Calculated properties

potassium gold cadmium sulfide KAuCdS2 (P2/c, No. 13), +1% [100] uniaxial strain, lateral dimensions fixed by r2SCANh -> calculated lowest direct band-gap energy E_dir 3.367 eV
cesium rubidium copper antimonide Cs4RbCuSb2 (R-3m, No. 166), +2% [1-100] uniaxial strain, lateral dimensions fixed by r²SCAN -> calculated lowest direct band-gap energy E_dir 1.292 eV
C24H16 (P2_1, No. 4), 2 GPa by LDA -> calculated lowest direct band-gap energy E_dir 0.765 eV; vs expt.: C24H16 (P21): optical gap = 2.21 eV (film, UV-vis absorption onset)
Ca2B2SiO7 (P-421m), +2% uniaxial strain along [100], other dimensions held by PBE0 -> calculated lowest direct band-gap energy E_dir 8.378 eV
LuHI2 (P6_3/mmc, No. 194), +1.6% uniaxial strain parallel to [11-20] by ωB97X -> calculated lowest direct band-gap energy E_dir 8.543 eV
Li12As2BiP (Imm2, No. 44) by PBE0-1/3 -> calculated lowest direct band-gap energy E_dir 2.936 eV
Cd3Be3SeTe5 (P3m1, No. 156) by LDA -> calculated lowest direct band-gap energy E_dir 0.588 eV
rubidium indium iodide RbIn3I4 (Cmmm, No. 65) by GW (G₀W₀@HSE06) -> calculated lowest direct band-gap energy E_dir 2.967 eV
Co2Si-type Sr2Ge by HSE06@PBE -> calculated lowest direct band-gap energy E_dir 0.848 eV
orthorhombic AgCNS (Pnnm, No. 58), +3% biaxial strain in (001), no Poisson relaxation by TM -> calculated lowest direct band-gap energy E_dir 2.259 eV
BeOsSi (I4mm) by mBJ -> calculated lowest direct band-gap energy E_dir 1.647 eV
C20H8S2 (P2_1/c, No. 14), 6 GPa by HSE06+D3 -> calculated lowest direct band-gap energy E_dir 2.548 eV